Simulation summary

Task: estimate the MACE-MPA-0 (machine-learned potential) result for Ca3Al3Ge2NbO14 in No. 150 (keeping the Ca3Al3Si2NbO14 lattice).
Answer: bulk elastic modulus 113 GPa

Q: What does PBEsol give for Ga5NAs3P in No. 160?
A: The ΔH_f is -0.20 eV atom⁻¹.

Task: estimate the PBEsol result for ZnHgSeTe in No. 31 (uniaxially strained by +0.5% along [100]).
Answer: volume 28.0 Å3/atom

In the lab, FeCuO2 (delafossite, R-3m) shows a density of 5.41 g/cm³ (natural mineral).
Q: What does PBEsol give for FeCuO2 in No. 194 (ferromagnetic alignment)?
A: The cell parameter a is 2.780 Å, the lattice parameter c is 11.54 Å, the density is 6.508 g/cc and the ⟨d_NN⟩ is 1.864 Å.

Q: What does B3PW91 give for GeAsS3 in C2/m (on the lattice of SiAsS3)?
A: The calculated band-gap energy is 2.47 eV.

Task: estimate the r²SCAN+D3(BJ) result for In2Se5 in No. 9 (-3% uniaxial deformation along [100], cell otherwise fixed).
Answer: hole effective mass m_h* harmonically averaged over directions 1.090 m_e, strain-induced change in total energy 4.740 meV per atom and uniaxial stress σ (positive in tension) -1.824 GPa

Experimentally, Fe3Al (Fm-3m) has a formation enthalpy of -78 kJ/mol (assessed experimental data).
Task: estimate the RPA@PBEsol result for L12 Fe3Al in Pm-3m (remark: doubtful: it includes the strain energy of another functional's geometry).
Answer: ΔH_f -0.18 eV atom⁻¹

Task: estimate the PBEsol result for CsRbCaFeH6 in P3m1.
Answer: lowest optical phonon frequency at Γ (imaginary shown as negative) 53.01 1/cm